First-principles data

NaTaF6 (sodium hexafluorotantalate) (space group Fm-3m) / MS-B86bl / mean atomic volume 19.8 Å^3/atom
TiAl3-type VPt3 / PBEsol / mean atomic volume 14.4 Å^3/atom; vs expt.: volume = 14.58 Å³/atom (diffraction)
AuAgIn3Sn (space group Pmm2), under an applied pressure of 3 GPa / PET-MAD-S 1.6 (machine-learned potential) / mean atomic volume 23.1 Å^3/atom
SrBO3 (space group P1) / SCAN+rVV10 / mean atomic volume 13.4 Å^3/atom
BaTiN2 (space group P4/nmm) / PET-OMAD-S (machine-learned potential) / mean atomic volume 15.6 Å^3/atom
Li2TiF6 (lithium hexafluorotitanate) (space group P-31m) / SCAN / mean atomic volume 9.9 Å^3/atom; vs expt.: Li2TiF6 (P42/mnm): volume = 10.64 Å³/atom (diffraction)
PtRh3 (space group Cmmm) / OFR2 / mean atomic volume 14.0 Å^3/atom
Sc3N2 (space group P-3m1) / PET-OMat-S (machine-learned potential) / mean atomic volume 14.3 Å^3/atom
VGa3 (space group I4/mmm) / r²SCAN+D3(BJ)-ATM / mean atomic volume 14.2 Å^3/atom
ordered Sr0.5Ca0.5Cu (space group Fm-3m) / LDA / mean atomic volume 22.1 Å^3/atom
Si2CGe (space group P3m1), +2.4% biaxial strain in the (0001) plane / r2SCAN / mean atomic volume 15.8 Å^3/atom
BiSeO (space group I4/mmm) / PBEsol / mean atomic volume 20.3 Å^3/atom
ordered Zr0.5Ti0.5GeO4 (space group C222) / rigid-ion Morse (force field) / mean atomic volume 11.5 Å^3/atom
K5H4F (space group R-3m) / r2SCAN / mean atomic volume 21.6 Å^3/atom
CrB3 (space group R-3m) / PBEsol / mean atomic volume 7.8 Å^3/atom
ordered Na2AgBr0.5Cl2.5 (space group Cmmm) / mBEEF / mean atomic volume 22.8 Å^3/atom